Q: What does r2SCAN give for Be2 Se1 Te1 [I-42d]?
A: The volume is 20 Å3/atom.

Q: What does vdW-DF3-opt1 give for mercuric chloride [P3m1]?
A: The volume is 25 Å3/atom.
As measured, HgCl2 (Pnma) has a volume of 27.37 Å³/atom (diffraction).

Task: estimate the r2SCAN result for Ga1 Rh4 Sc2 Zn1 [P4/mmm].
Answer: volume 15 Å3/atom

Q: What does r2SCAN give for Zr2Pt2GaBi [I-42d]?
A: The volume is 21 Å3/atom.

Task: estimate the PBEsol result for Ba1 Mg2 Sr1 [P4/mmm].
Answer: volume 37 Å3/atom

Task: estimate the MACE-MPA-0 (machine-learned potential) result for Al9 Ta2 Ti1 [Fmmm].
Answer: volume 15 Å3/atom

Task: estimate the r2SCAN+D3(BJ) result for Hf2 Se2 Te4 Zr1 [P3m1] (uniaxially strained by -1.6% along [11-20]).
Answer: volume 29 Å3/atom

Task: estimate the PET-OMat-S (machine-learned potential) result for Ni1 Pd1 Pt2 [P4/mmm].
Answer: volume 14 Å3/atom

Q: What does HISS give for HfPtAl [P63/mmc]?
A: The volume is 17 Å3/atom.

Task: estimate the MACE-MPA-0 (machine-learned potential) result for In2 Sb1 Sn1 [R3m].
Answer: volume 30 Å3/atom

Task: estimate the PBEsol result for Cu2 Ge1 O2 [C2/c].
Answer: volume 12 Å3/atom

Q: What does MACE-MPA-0 (machine-learned potential) give for Co3 Ge2 [R-3m]?
A: The volume is 13 Å3/atom.

Task: estimate the HSE06 result for In1 O4 W1 [Cmmm] (+2% equibiaxial strain in (001)).
Answer: volume 12 Å3/atom

Q: What does SG4 give for Pt3 Sn4 [C2/m]?
A: The volume is 20 Å3/atom.

Task: estimate the r2SCAN result for alpha-tin monosulfide (-2.4% equibiaxial strain in (010)).
Answer: volume 25 Å3/atom
Measurements on unstrained SnS (Pnma) find a volume of 24.54 Å³/atom (diffraction).

Q: What does PBEsol give for Mg1 Pt1 Si2 Sr1 [F222]?
A: The volume is 19 Å3/atom.

Q: What does PET-OMat-S (machine-learned potential) give for N2 Ti3 Zr1 [Imma] (under 4 GPa)?
A: The volume is 13 Å3/atom.

Task: estimate the PET-OMat-S (machine-learned potential) result for L12 Pt3Ag.
Answer: volume 16 Å3/atom
When it is measured, the volume is 14.83 Å³/atom (diffraction).

Task: estimate the PBEsol result for rock-salt SrSe [Fm-3m] (-1.2% biaxial strain in the (001) plane).
Answer: volume 29 Å3/atom
Experiment gives unstrained SrSe (Fm-3m) a volume of 30.23 Å³/atom (diffraction).

Q: What does LDA give for Mo8Al3B [P422]?
A: The volume is 14 Å3/atom.

Task: estimate the r2SCAN result for Co1 Cu10 Pt1 [C2/m] (under 1.5 GPa).
Answer: volume 12 Å3/atom

Q: What does PBEsol give for As2 S2 Se2 Sr1 [P1]?
A: The volume is 27 Å3/atom.

Task: estimate the r2SCAN+SOC result for Cu1 Hf1 Pd1 Pt1 [I-4m2] (+0.8% equibiaxial strain in (001)).
Answer: volume 15 Å3/atom

Q: What does SCAN give for Li1 Os1 Si1 Ta1 [F-43m]?
A: The volume is 13 Å3/atom.